ordered Cd0.8Zn0.2S (I-4m2, No. 119) / HSE06 hybrid DFT (remark: doubtful) / extinction coefficient at 589 nm 0.001
RaCr2Bi2 (I4/mmm, No. 139), ε_biax = +1% in the (110) plane / HSE06 hybrid DFT / theoretical band gap 0.00 eV
MnFe3In4 (P4/mmm, No. 123) / DFT-LDA (remark: doubtful: it relaxed to a cell whose proportions differ from the given one's by over 8%) / bulk modulus 101 GPa
Pb3Ge5Se2Te6 (Cm), -0.5% uniaxial strain along [100] / LAK (remark: doubtful) / hole mass (harmonic mean over directions) 0.286 m_e
Cs3TaS4 (I-42m) / DFT-LDA / mean electron effective mass 0.74 electron masses
Cd5S3SeTe (R3m), at 8 GPa / SOGGA11 / density of states within about 0.2 eV of the Fermi level 0.097 states/eV per atom
Pt3Ni5 (P4/mmm, No. 123) / PET-OMat-S (machine-learned potential) / bulk modulus 210 GPa
CsCl-type TiRu / PET-OMat-S (machine-learned potential) / volume 14.6 Å³ per atom [experiment: volume 14.42 Å³/atom (diffraction)]
Fe5NiSi2 (P-4m2, No. 115) / SevenNet-l3i5 (machine-learned potential) / formation energy -0.40 eV per atom
C6H2B2Cl2O4 (P-1) / BEEF-vdW (remark: doubtful) / hole mass (harmonic mean over directions) 2.181 m_e
BaPt3Cu2 (P6/mmm) / HSE06 hybrid DFT / bulk modulus 129 GPa
La2CrRu3P4 (P-4m2, No. 115) / GGA-PBEsol / volume 16.5 Å³ per atom
Ba4Mg4AsP3O2 (Amm2, No. 38), ε_biax = -4.5% in the (010) plane / GGA-PBEsol / volume 20.3 Å³ per atom
NiSn2 (Fmmm, No. 69) / BEEF-vdW / density of states within about 0.4 eV of the Fermi level 0.456 states/eV per atom
ordered Mg0.25Cd0.75O (Pmmm, No. 47), under biaxial strain of +3% in the (001) plane, other dimensions fixed / GGA-PBEsol / density of states within about 0.2 eV of the Fermi level 0.107 states/eV per atom / mean in-plane stress, positive in tension 8.480 GPa
TiTaAl (P6_3/mmc, No. 194) / GGA-PBEsol / elastic constant C33 344.1 GPa / elastic constant C44 73.84 GPa / Poisson's ratio (Hill average) 0.257 / longitudinal speed of sound in a polycrystal 5.652 km/s / transverse speed of sound in a polycrystal 3.230 km/s / elastic Debye temperature 421.9 K